{"compound": "intermetallic GdZnPb", "space_group": "P6₃/mmc", "method": "SevenNet-l3i5 (machine-learned potential)", "remark": "doubtful: it relaxed to a cell whose proportions differ from the given one's by over 8%", "formation energy per atom [eV per atom]": -0.36}
{"compound": "HfZrVRe3", "space_group": "P63mc", "system": "+1.5% biaxial strain in the (0001) plane", "method": "PET-OMat-S (machine-learned potential)", "mean atomic volume [Å3/atom]": 17.5}
{"compound": "ordered W₀.₅Mo₀.₅Si₂", "space_group": "Cmme", "method": "DFT-PBE", "computed energy gap [eV]": 0.00}
{"compound": "rutile-type IrO₂", "system": "+2% (110) biaxial strain", "observed": "unstrained IrO2 (P42/mnm): volume = 10.68 Å³/atom (diffraction)", "method": "PET-MAD-S 1.6 (machine-learned potential)", "mean atomic volume [Å3/atom]": 11.0}
{"compound": "SrZnNF", "space_group": "P4/nmm", "method": "DFT-PBEsol", "formation energy per atom [eV per atom]": -1.61}
{"compound": "barium strontium titanium oxide Ba₂SrTi₃O₉", "space_group": "Pmm2", "system": "under uniaxial strain of -0.5% in the [100] direction", "method": "SevenNet-l3i5+D3(BJ) (machine-learned potential)", "total energy per atom referenced to zero strain [meV/atom]": 0.213, "uniaxial stress (tension positive) [GPa]": -1.063}
{"compound": "HfMoN2", "space_group": "P4/mmm", "method": "DFT-PBE", "electronic DOS in a window of about ±0.2 eV centered on the Fermi energy [states/eV per atom]": 0.636, "⟨v_F⟩ [10⁵ m/s]": 4.818}
{"compound": "Li3As", "space_group": "P63/mmc", "system": "on the lattice of Li3Sb", "method": "HSE06@PBE", "computed energy gap [eV]": 1.48}
{"compound": "zirconium aluminum nitride Zr₂AlN", "space_group": "P6₃/mmc", "method": "MACE-MPA-0 (machine-learned potential)", "formation energy per atom [eV per atom]": -1.09}
{"compound": "vanadium manganese silicide V₂MnSi", "space_group": "Fm3̄m", "method": "MACE-MPA-0 (machine-learned potential)", "remark": "without LO-TO splitting", "highest Γ-point phonon frequency [1/cm]": 317}
{"compound": "lithium silver hydride LiAg₂H₆", "space_group": "P321", "method": "DFT-PBE", "electronic DOS in a window of about ±0.2 eV centered on the Fermi energy [states/eV per atom]": 0.123}
{"compound": "VNbCN", "space_group": "P-6m2", "method": "DFT-PBE", "mean atomic volume [Å3/atom]": 11.7}
{"compound": "intermetallic MnCoPtNi", "space_group": "Pmmm", "method": "PET-OMat-S (machine-learned potential)", "remark": "without LO-TO splitting", "highest Γ-point phonon frequency [1/cm]": 243}
{"compound": "Al₃NSb₂", "space_group": "Immm", "method": "DFT (LDA)", "electronic DOS in a window of about ±0.2 eV centered on the Fermi energy [states/eV per atom]": 0.285}
{"compound": "dysprosium iron gallium carbide Dy₂Fe₁₄Ga₃C₂", "space_group": "C2/m", "method": "DFT-PBE", "formation energy per atom [eV per atom]": -0.15}
{"compound": "Zr2CN", "space_group": "R-3m", "method": "RPBE", "electronic DOS in a window of about ±0.2 eV centered on the Fermi energy [states/eV per atom]": 0.264, "⟨v_F⟩ [10⁵ m/s]": 8.008}
{"compound": "anti-K2NiF4-type Ca₄Sb₂O", "system": "-3% (001) biaxial strain, out-of-plane dimension fixed", "method": "PBE+D4", "computed energy gap [eV]": 0.77}
{"compound": "CdMnGeO4", "space_group": "Imma", "method": "DFT-PBEsol", "remark": "doubtful: the gap is so narrow that the bands may be inverted", "hole eff. mass (directional harmonic avg.) [m_e]": 0.800}
{"compound": "thorium oxide ThO₂", "space_group": "Fm3̄m", "system": "+3.6% [001]/[110] shear strain", "observed": "unstrained ThO2 (fluorite (cubic), Fm-3m): band gap = 5.4 eV (single crystal, spectroscopic ellipsometry)", "method": "HSEsol", "computed direct gap E_g,dir [eV]": 6.139}
{"compound": "LiCrGeO₄", "space_group": "Pnma", "method": "PBE+U", "net magnetization [μB/atom]": 0.43}
{"compound": "europium strontium oxide EuSrO₂", "space_group": "P2/m", "method": "DFT (LDA)", "electronic DOS in a window of about ±0.4 eV centered on the Fermi energy [states/eV per atom]": 0.603, "spin polarization near the Fermi level [%]": 78.63, "largest single-site spin moment (m_max) [Bohr magnetons]": 6.694}
{"compound": "Al5InSb6", "space_group": "P31m", "method": "DFT-PBE", "mean atomic volume [Å3/atom]": 31.3}
{"compound": "rock-salt VN", "space_group": "Fm-3m", "observed": "shear modulus = 159 GPa (isotropic average), Young's modulus = 380 GPa (cubic, 298 K); VN (Fm-3m): C11 = 533 GPa (film, line-focus acoustic microscopy), C12 = 135 GPa (film, line-focus acoustic microscopy), C44 = 133 GPa (film, line-focus acoustic microscopy)", "method": "CHGNet 0.3.0 (machine-learned potential)", "remark": "doubtful: the cell's symmetry or starting geometry may have kept it from a lower structure", "shear modulus (VRH average) [GPa]": 12.25, "Young's modulus E in the Hill approximation [GPa]": 36.09, "elastic modulus C11 [GPa]": 284.4, "elastic modulus C12 [GPa]": 187.5, "elastic modulus C44 [GPa]": 2.31}
{"compound": "lithium silver chloride LiAgCl₂", "space_group": "P4/mmm", "method": "DFT-PBE", "bulk modulus K [GPa]": 37}
{"compound": "gallium aluminum antimonide Ga₂AlSb₃", "space_group": "P3m1", "method": "DFT-r2SCAN", "elastic modulus C33 [GPa]": 110.3, "elastic modulus C44 [GPa]": 29.57, "VRH Poisson's ratio": 0.240, "Vickers hardness (empirical model) [GPa]": 5.046, "longitudinal wave velocity of the polycrystalline aggregate [km s⁻¹]": 4.399, "aggregate shear-wave velocity V_S [km s⁻¹]": 2.572}
{"compound": "GeS", "system": "two-dimensional crystal, under an in-plane biaxial strain of +1%", "method": "MACE-MPA-0 (machine-learned potential)", "remark": "without LO-TO splitting", "highest Γ-point phonon frequency [1/cm]": 305}
{"compound": "intermetallic Pt₃Pd", "space_group": "Cmmm", "system": "under uniaxial strain of -1% in the [100] direction", "method": "EAM (force field)", "total energy per atom referenced to zero strain [meV/atom]": 0.934, "uniaxial stress (tension positive) [GPa]": -2.023}
{"compound": "calcium chloride CaCl₂", "space_group": "P4₂/mnm", "method": "GLLB-SC", "hole eff. mass (directional harmonic avg.) [m_e]": 2.466}
{"compound": "ilmenite-type CaSnO₃", "observed": "a = 5.487, c = 15.287 Å (diffraction); CaSnO3 (perovskite type, Pnma): density = 5.572 g/cm³ (X-ray cell volume)", "method": "DFT-PBE", "crystal density [g/cm3]": 4.972, "average nearest-neighbor distance [Å]": 2.127, "lattice constant a [Å]": 5.563, "c lattice constant [Å]": 15.46, "⟨d_NN⟩ (Ca site, 6-fold coordination) [Å]": 2.394}
{"compound": "In3GaSe2S2", "space_group": "P3m1", "system": "+1.5% biaxial strain in the (0001) plane", "method": "r²SCAN+D3(BJ)", "CBM effective mass [m_e]": 0.15}
{"compound": "ordered W₀.₅Mo₀.₅TeS", "system": "two-dimensional crystal, under an in-plane biaxial strain of +2.4%", "method": "DFT-PBE", "workfunction [eV]": 4.94}
{"compound": "L12 LaSn₃", "observed": "Young's modulus = 64 GPa (nanoindentation), C11 = 70.5 GPa (295 K, inelastic neutron scattering), C12 = 42 GPa (295 K, inelastic neutron scattering), C44 = 33.5 GPa (295 K, inelastic neutron scattering)", "method": "DFT-r2SCAN", "⟨v_F⟩ [10⁵ m/s]": 6.625, "shear modulus (VRH average) [GPa]": 29.80, "Young's modulus E in the Hill approximation [GPa]": 76.74, "elastic modulus C11 [GPa]": 88.62, "elastic modulus C12 [GPa]": 45.91, "elastic modulus C44 [GPa]": 37.26}